[PET-OMAD-S (machine-learned potential)] Zn₂Sr₂As₃ (C2/m, no. 12), -1.2% (001) biaxial strain: average volume per atom = 22.9 Å³/atom; vs observed: unstrained Zn2Sr2As3 (C2/m): volume = 23.86 Å³/atom (173 K, diffraction)
[PET-OMAD-S (machine-learned potential)] 1:2 ordered perovskite barium magnesium tantalate, pressurized to 3 GPa: average volume per atom = 13.3 Å³/atom; vs observed: Ba3MgTa2O9 (P-3m1) at ambient pressure: volume = 13.65 Å³/atom (diffraction)
[PBEsol] InNiMg₅ (P4/mmm, no. 123), +1.5% (001) biaxial strain: average volume per atom = 20.4 Å³/atom
[rVV10] C₆H₁₀Cl₄N₄Sn (P-1, no. 2), pressurized to 1.5 GPa: average volume per atom = 12.3 Å³/atom
[HSE06] CoSc₂Mg (P4/mmm, no. 123): DOS near EF (about ±0.2 eV) = 0.239 states/eV per atom, spin polarization near the Fermi level = 84.63 %, maximum local spin moment = 1.725 μ_B
[HSE06] Zn₂CuP₂O₈ (P-1, no. 2), -1.2% (100) biaxial strain: maximum first-shell bond length around oxygen = 1.553 Å, out-of-plane strain ε⊥ for the (100) orientation = 0.786 %
[PET-OMat-S (machine-learned potential)] FeRbF₆ (R-3m, no. 166): average volume per atom = 16.6 Å³/atom
[r2SCAN] AuAg₃La₄ (P4/mmm, no. 123): DOS near EF (about ±0.2 eV) = 0.886 states/eV per atom
[AK13] α-cristobalite GeO2 (P41212), +2.4% biaxial strain in the (100) plane: calculated Eg = 5.06 eV; vs observed: unstrained GeO2 (rutile, P42/mnm): band gap = 4.68 eV (10 K, optical absorption)
[PET-OMAD-S (machine-learned potential)] ordered Hg₀.₈Zn₀.₂Se₀.₂Te₀.₈ (I-4m2, no. 119): compression modulus = 44 GPa
[HSE06+D3(BJ)] C₆H₄ClN₃ (P-1, no. 2), pressurized to 1.5 GPa: calculated lowest direct bandgap = 3.682 eV
[PET-OMat-S (machine-learned potential)] Cu₃Ni₆Ru₄Co₂ (C2/m, no. 12): average volume per atom = 11.8 Å³/atom
[HSE06] Ga₅IrU (P4/mmm, no. 123): average volume per atom = 17.6 Å³/atom; vs observed: volume = 17.96 Å³/atom (diffraction)
[PBEsol] Fe2Co3Pt2Ni (Pmm2): net spin moment = 1.52 μB per atom
[r2SCAN] PdIn3Bi3 (I4mm): a = 3.302 Å, unit cell dimension c = 34.05 Å, crystal density = 9.641 g/cm^3, ⟨dNN⟩ = 3.126 Å
[PET-OMAD-S (machine-learned potential)] Pt₂Nb₃Hf₃ (Pmm2, no. 25), uniaxial strain ε = -1.5% along [010]: E(ε) − E(0) = 3.080 meV per atom, uniaxial tensile stress (negative in compression) = -3.719 GPa
[HSE06] Ir₂Nb₃Hf₃ (Pmm2, no. 25) (remark: without LO-TO splitting): highest phonon wavenumber at q = 0 (without LO–TO splitting) = 289 cm⁻¹
[vdW-DF-C09] ordered Sn₀.₅Ge₀.₅O₂ (Cmmm, no. 65), -2.4% (100) biaxial strain: hole effective mass (harmonic mean over directions) = 1.297 mₑ
[r2SCAN] Ru₆WTa₅ (Immm, no. 71): E_f = -0.37 eV/atom
[EAM (force field)] PdPt4 (C2/m), at 12 GPa: average volume per atom = 14.4 Å³/atom
[SG4] AlCu₃Ti (Cmcm, no. 63): average volume per atom = 12.9 Å³/atom
[r2SCAN] Hg2Cd3Se4Te (Imm2): crystal density = 6.452 g/cm^3, ⟨dNN⟩ = 2.689 Å, a = 4.425 Å, b-axis lattice constant = 4.427 Å, unit cell dimension c = 31.06 Å, mean distance d_avg of the 4 nearest atoms from the Cd site = 2.694 Å
[PBEsol] MnKOSe (P4/nmm, no. 129) (remark: not the ground state): E_f = -0.69 eV/atom
[r2SCAN+rVV10] PdSrO₃ (P6₃/mmc, no. 194): hole effective mass (harmonic mean over directions) = 2.112 mₑ
[SCAN+rVV10] Cr2BiTe6 (P-31m) (remark: doubtful: it includes the strain energy of another functional's geometry): E_f = -0.19 eV/atom
[optPBE-vdW] C₁₀H₁₀Cl₂HgN₆O₂ (P-1, no. 2): average volume per atom = 11.4 Å³/atom; vs observed: volume = 11.54 Å³/atom (298 K, diffraction)
[r2SCAN] Ga₃Rh₂Fe (P4/mmm, no. 123): softest optical mode frequency at q = 0 (negative if unstable) = 92.67 cm⁻¹
[PET-OMAD-S (machine-learned potential)] Al₃Y₄N₇ (R3m, no. 160): Hill-averaged shear modulus GH = 97.53 GPa, E_VRH = 248.8 GPa, single-crystal elastic constant C11 = 314.7 GPa, single-crystal elastic constant C12 = 133.2 GPa, single-crystal elastic constant C13 = 92.60 GPa, single-crystal elastic constant C33 = 395.7 GPa
[r2SCAN] RbKGeF6 (P312): E_f = -2.95 eV/atom
[HSE06] ZrCaSeO₆ (P312, no. 149), -1.6% (11-20) biaxial strain: calculated lowest direct bandgap = 4.109 eV, E(ε) − E(0) = 4.273 meV per atom, avg. in-plane stress (+ = tension) = -2.867 GPa
[WC] CrRbI₃ (C2/m, no. 12), AFM, alternating (001) planes (remark: doubtful: it includes the strain energy of another functional's geometry): total energy with respect to the ferromagnetically initialized calculation = 12.14 meV per Cr atom
[HSE06] ZnTi₂N MAX phase: compression modulus = 155 GPa